crystal, space group, system, functional, theoretical energy band gap [eV], measured
AlIn5SbAs5, Pm, -, PBE+D3(BJ), 0.0, -
Sn2Sb2Te5, R3m, "+2% biaxial strain in the (0001) plane, other dimensions held", HSE03, 0.0, -
YTi4Cu3O12, Im-3, -, DFT (PBE), 0.0, -
Ba3ZrHf2O9, P4/mmm, -, DFT (PBE), 3.3, -
FeB-type manganese monoboride, Pnma, -, DFT-LDA, 0.0, "band gap 0 eV (a metal, no gap)"
BaPbZrHfO6, I-4, -, DFT (r2SCAN), 3.9, -
InAl2P2N, P3m1, -, hybrid DFT (HSE06), 0.0, -
InGaO3, Cm, "+3.6% biaxial strain in the (001) plane, other dimensions held", DFT (PBEsol), 0.9, "unstrained InGaO3 (β-Ga2O3 type, C2/m): band gap 3.3 eV (approximate)"
Suzuki-type Li6MgCl8, Fm-3m, -, DFT (PBEsol), 6.0, -
W2S3Se, P3m1, +2% uniaxial strain along [11-20], HSE06@PBE, 1.3, -
ScGa2AlN4, Pm, -, DFT (PBEsol), 2.6, -
Sc2InAl2N5, R3m, -, DFT (PBE), 0.9, -
Pt6GeSi2, P-6, at 9 GPa, DFT (PBEsol), 0.0, -
NaCl-type indium monoarsenide, -, -1.6% uniaxial strain along [110], WC, 0.0, "unstrained InAs (zinc blende, F-43m): band gap 0.42 eV"
LaNiSi, I41md, -1% biaxial strain in the (001) plane, DFT (PBE), 0.0, "unstrained LaNiSi (I41md): band gap 0 eV (a metal, no gap)"
YAl5N6, P3m1, -, DFT (PBEsol), 2.5, -
Al2SSe2, P3m1, at 3 GPa, PBE+D3(BJ), 0.3, -
HfNb2TiC4, C2/m, -1% biaxial strain in the (100) plane, DFT (r2SCAN), 0.0, -
ZnTiWO6, Cm, +2% uniaxial strain along [100], DFT-LDA, 2.6, -
beta-Si3N4, P63/m, +1.6% biaxial strain in the (0001) plane, hybrid DFT (HSE06), 5.8, unstrained Si3N4 (amorphous): band gap 5.0 eV (stoichiometric)
RbAu3Se2, P-3m1, "+3.6% biaxial strain in the (0001) plane, other dimensions held", HSE06@PBE, 2.2, -
GaAl2B3N6, P3m1, +4.5% shear strain between [11-20] and [1-100], GW (G0W0 from PBE), 4.7, -
In7GaZrSe7, P3m1, -, hybrid DFT (HSE06), 0.0, -
SnSi5, Imm2, "-3% biaxial strain in the (001) plane, other dimensions held", mBJ, 0.6, -
TiAl3C3, P63/mmc, -, DFT (PBE), 0.0, -
BeZnTe2, P3m1, -, GLLB-SC, 2.7, -
Sc2GaAlO6, P-6m2, -, hybrid DFT (HSE06), 5.0, -
NaLi2CuO2, I4mm, -, hybrid DFT (HSE06), 4.0, -
tetragonal zirconium(IV) oxide, -, -, GW (G0W0 from LDA), 5.7, band gap 5.8 eV (tetragonal)
SnGe2SiO8, Pmm2, -, HSE06@PBE, 3.8, -
CdZn5S3Se3, P3m1, +1.5% shear strain between [1-100] and [11-20], optB88-vdW, 1.0, -
W3MoS8, P-6m2, +1.2% uniaxial strain along [0001], B3LYP, 1.9, "Mo0.25W0.75S2 (alloy, P63/mmc): optical gap 1.9 eV (1 layer, reflectance contrast at room temperature)"